Computed values

PET-OMat-S (machine-learned potential) gives FeCoB2 (P1) a transverse speed of sound in a polycrystal of 4.262 km/s and an elastic Debye temperature of 712.6 K.
RPA@r2SCAN gives Cs₂SiH₆ (Fm3̄m) an energy of formation of -0.27 eV/atom.
r2SCAN predicts that Sc₃AlN₄ (P2/m) has a volume of 10.7 Å³/atom.
mBJ predicts that A-type yttrium sesquioxide has a hole mass (harmonic mean over directions) of 1.191 m_e.
BEEF-vdW gives Fe₅Ni₆Al (Immm) a net moment of 1.30 μB/atom.
PBEsol predicts that barium silicide (BaSi₂) (P4₃32) (+2.4% biaxial strain parallel to (001)) has a volume of 25.5 Å³/atom. Experimentally, unstrained BaSi2 (P-3m1) has a volume of 25.20 Å³/atom (diffraction).
HSE06 gives In2GaAl2BAs6 (P1) (Cm order with 50% unlike pairs) a calculated band gap of 0.75 eV.
GW (G0W0 from r2SCAN) gives carbonyl sulphide (COS) (R3m) a calculated band gap of 8.92 eV.
r2SCAN predicts that LaAuSb (P6₃/mmc) has a lattice constant a of 4.680 Å, a lattice constant c of 17.17 Å, a density of 9.334 g/cm³ and a mean distance to the nearest neighbour of 2.961 Å. Experimentally, it has a = 4.638, c = 16.831 Å (YPtAs-type hexagonal, 298 K, synchrotron powder XRD).
SCAN gives Mg₃RuPd₂Sn₃ (P6̄2m) a calculated band gap of 0.00 eV.
MACE-MPA-0 (machine-learned potential) gives V₄Nb (R3̄m) an elastic constant C44 of 44.65 GPa, a Poisson's ratio (Hill average) of 0.441, a longitudinal speed of sound in a polycrystal of 5.206 km/s, a transverse speed of sound in a polycrystal of 1.698 km/s and an elastic Debye temperature of 236.5 K.
MVS gives Pb₂RuBiO₆ (Fm3̄m) a net moment of 0.30 μB/atom.